[DFT (PBE)] PbBr2, freestanding sheet: ionization potential (IP) = 7.25 eV
[CHGNet 0.3.0 (machine-learned potential)] B2 ScRu, -0.75% (001) biaxial strain (remark: without LO-TO splitting): highest phonon wavenumber at q = 0 (without LO–TO splitting) = 100 cm^-1
[DFT (PBE)] rock-salt AgCl: average electronic part of the relative permittivity = 4.985, n_avg (long-wavelength limit, mean over directions) = 2.233, birefringence n∥ − n⊥ relative to the optic axis = 0.000 [experiment: electronic permittivity 3.97, refractive index 2.071 (chlorargyrite, at 589 nm)]
[PW91] R-Nb2O5, uniaxial [100] strain of +2%: mean atomic volume = 14.8 Å³/atom [experiment: unstrained Nb2O5 (C2/m): volume 14.64 Å³/atom (diffraction)]
[DFT (PBEsol)] Pt2VPdGe2Si2 (Pm): average distance from the V site to its 6 nearest neighbors = 2.488 Å
[DFT (PBEsol)] filled skutterudite LaFe4P12: unit cell dimension a = 7.743 Å, mass per unit volume = 5.251 g/cc, avg. NN distance rNN = 2.267 Å, shortest Fe–neighbor distance in the first coordination shell = 2.223 Å, longest Fe bond length in the first coordination shell = 2.223 Å [experiment: a = 7.832 Å (powder), density 5.08 g/cm³ (X-ray density, X-ray diffraction)]
[DFT (r2SCAN)] orthorhombic Zr2WVO8 (Cmmm), -1.5% biaxial strain in (001), no Poisson relaxation: avg. NN distance rNN = 1.961 Å, shortest V–neighbor distance in the first coordination shell = 1.992 Å, longest V bond length in the first coordination shell = 2.129 Å
[DFT (PBE)] β-MoGe2 (I4/mmm), +1% biaxial strain in (001), no Poisson relaxation: density of electronic states g(E) within roughly 0.2 eV on either side of the Fermi level = 0.270 states/eV per atom, avg. Fermi velocity vF = 3.845 10⁵ m/s, strain energy Es = 3.714 meV atom⁻¹, mean in-plane stress (negative in compression) = 3.675 GPa
[hybrid DFT (HSE06)] luzonite AlGa3As4 (P-43m): calculated band gap = 1.67 eV [experiment: Ga0.75Al0.25As (alloy, F-43m): band gap 1.81 eV (film, 300 K, direct, reflectivity)]
[DFT (PBEsol)] tetragonal BaCaTi2O6 (P4/mmm): mean atomic volume = 12.0 Å³/atom
[DFT (PBEsol)] orthorhombic Ru7Co (Amm2): calculated band gap = 0.00 eV
[SevenNet-0 (machine-learned potential)] tetragonal ScNbO4 (P-4m2): lowest zone-center optical phonon frequency (negative if imaginary) = -113.7 cm^-1
[vdW-DF-cx] anti-NiAs-type NbN: density of electronic states g(E) within roughly 0.2 eV on either side of the Fermi level = 0.202 states/eV per atom, avg. Fermi velocity vF = 4.587 10⁵ m/s
[DFT (PBE)] rhombohedral HfZr (R-3m): density of electronic states g(E) within roughly 0.2 eV on either side of the Fermi level = 1.437 states/eV per atom, avg. Fermi velocity vF = 4.710 10⁵ m/s
[RPBE] tetragonal Cu3Ag3Sn2 (P4mm) (remark: doubtful: it includes the strain energy of another functional's geometry): enthalpy of formation = 0.12 eV atom⁻¹
[WC] NbTaC (P3m1): enthalpy of formation = -0.61 eV atom⁻¹
[hybrid DFT (HSE06)] Sr2Cu3O4Cl2 (I4/mmm): maximum local spin moment = 0.753 Bohr magnetons [experiment: ordered moment 0.8 μB (single crystal, for Cu, 10 K, neutron diffraction)]
[DFT (r2SCAN)] monoclinic SnGe5N8 (Pm), -3.6% (001) biaxial strain: calculated smallest direct gap = 2.101 eV
[DFT (PBEsol)] monoclinic Ga5As3Sb2 (Cm), -3.6% biaxial strain in (001), no Poisson relaxation: orientationally averaged effective hole mass (harmonic average) = 0.072 m₀, strain energy Es = 32.83 meV atom⁻¹, mean in-plane stress (negative in compression) = -6.204 GPa
[PBE0@PBE] PbCdI4 (P3m1): calculated band gap = 3.26 eV
[rigid-ion Morse (force field)] MgZnO2 (P3m1): mean atomic volume = 11.8 Å³/atom
[PET-OMAD-S (machine-learned potential)] rhombohedral W2Rh2C (R-3m), -1.5% (0001) biaxial strain: mean atomic volume = 12.6 Å³/atom
[PET-OMat-S (machine-learned potential)] orthorhombic W3MoGeSi7 (Amm2): B0 = 205 GPa
[PW91] HfN (P-6m2): mean atomic volume = 12.1 Å³/atom [experiment: HfN (Fm-3m): volume 11.53 Å³/atom (diffraction)]
[DFT (PBE)] hexagonal WC (P-6m2), +1% biaxial strain in the (0001) plane: lowest zone-center optical phonon frequency (negative if imaginary) = 557.4 cm^-1
[DFT (PBE)] LaLuCu2O4 (C2/m): mean atomic volume = 16.4 Å³/atom
[PBE+D3(BJ)] ZrPtP2Br2 (Pm): mean first-shell distance at the Br site = 2.669 Å
[DFT-LDA] tetragonal La2ScFeO6 (P4/mmm): net magnetization = 0.22 μB per atom
[DFT (PBEsol)] HfSnS2Se2, freestanding sheet: density of electronic states g(E) within roughly 0.2 eV on either side of the Fermi level = 0.177 states/eV per atom
[hybrid DFT (HSE06)] orthorhombic HfZr2SnO8 (Pmm2): calculated smallest direct gap = 3.901 eV
[DFT (PBEsol)] simple cubic Ge (Pm-3m): mean atomic volume = 19.0 Å³/atom [experiment: Ge (Fd-3m): volume 22.64 Å³/atom (298 K, diffraction)]
[DFT (PBE)] Nb2Si2CGe3 (Cmm2): density of electronic states g(E) within roughly 0.4 eV on either side of the Fermi level = 0.439 states/eV per atom